DFT results

In3P2As (space group P3m1), +2% biaxial strain in the (0001) plane by DFT-LDA => strain along the (0001) plane normal -1.093 %
Tl3Cu5O4 (space group #5) by PBEsol+U+D3(BJ) (remark: doubtful) => m_e* 1.22 m₀
α-gallium oxide by PBEsol+D3(BJ) => atomic volume 9.7 Å³/atom; vs expt.: Ga2O3 (C2/m): volume = 10.44 Å³/atom (273 K, diffraction)
MoRu2Al (space group #225) by r2SCAN meta-GGA => bulk modulus 260 GPa
cubic perovskite cesium magnesium fluoride by r2SCAN+D3(BJ)-ATM => atomic volume 14.6 Å³/atom
ordered Ge0.75Si0.25 (space group #11) by GFN1-xTB (tight binding) => atomic volume 23.7 Å³/atom
OsNi2Si (space group Fm-3m) by DFT (PBEsol) => density of states within about 0.2 eV of the Fermi energy 1.062 states/eV per atom, Fermi velocity averaged over the Fermi surface 2.043 10⁵ m/s
ordered GaSe0.75S0.25 (space group #156) by PBE+D3(BJ) => atomic volume 23.6 Å³/atom
BaGa2ZrO6 (space group R32) by DFT (PBEsol) => atomic volume 11.6 Å³/atom
SrPbZrTiO6 (space group #99), +3% uniaxial strain parallel to [001] by GW (G0W0 from PBE) => computed minimum vertical band gap 4.189 eV
Pb3ZrTi2O9 (space group #99), (001)-plane biaxial strain: -2% by DFT (PBEsol) => lattice constant a 3.874 Å, cell parameter along the c axis 13.23 Å, mass per unit volume 7.965 g/cm3, mean NN distance 2.026 Å, shortest Zr–X distance (X in the first shell) 1.957 Å, maximum distance from Zr to its first-shell neighbors 2.036 Å
TiWN2 (space group P-6m2) by SevenNet-l3i5 (machine-learned potential) (remark: doubtful: it relaxed to a cell whose proportions differ from the given one's by over 8%) => atomic volume 9.9 Å³/atom
SnMgS2 (space group #187) by vdW-DF2 => atomic volume 33.1 Å³/atom
CsGeBrI2 (space group #25) by PET-MAD-S 1.6 (machine-learned potential) (remark: without LO-TO splitting) => highest optical phonon frequency at Γ 195 cm⁻¹
Sr2MnCoO6 (space group #123), under uniaxial strain of -3% in the [110] direction, other dimensions fixed by SevenNet-l3i5 (machine-learned potential) => strain energy 4.714 meV per atom, σ (uniaxial, tension positive) -5.283 GPa
Mn2Pt3Ni3 (space group #99) by MACE-MPA-0 (machine-learned potential) => Hill shear modulus 95.33 GPa, modulus of elasticity (Hill average) 248.2 GPa, C11 301.3 GPa, C12 163.6 GPa, C13 166.7 GPa, C33 283.9 GPa
WS2 (space group P63/mmc) by HSE06 hybrid DFT => computed bandgap energy 1.41 eV; vs expt.: band gap = 1.4 eV (2H, bulk, indirect)
Sc2GaAl2N5 (space group #166) by r2SCAN meta-GGA => harmonic mean of the directional hole effective masses 0.607 m₀
Ag2Se (silver selenide) (space group #139) by PET-OMat-S (machine-learned potential) => minimum optical phonon frequency ω_min at the Γ point (imaginary modes negative) 37.07 cm⁻¹
MgZn2O3 (space group P3m1) by GW (G0W0 from PBE) => computed minimum vertical band gap 2.495 eV; vs expt.: MgZn2O3 (alloy, P63mc): band gap = 3.99 eV (film, optical transmission)
NbCu (space group #123) by r2SCAN meta-GGA => bulk modulus 173 GPa
TiO2 (titanium dioxide) (space group #154), -0.8% uniaxial strain parallel to [1-100] by DFT (PBEsol) => m_e* 1.15 m₀; vs expt.: unstrained TiO2 (anatase, I41/amd): electron mass = 1 m_e (single crystal)
Fe3V2Sn3 (space group #72) by DFT (PBE) => atomic volume 16.2 Å³/atom
ordered Sn0.5Ge0.5 (space group #186) by DFT (PBE) => atomic volume 30.0 Å³/atom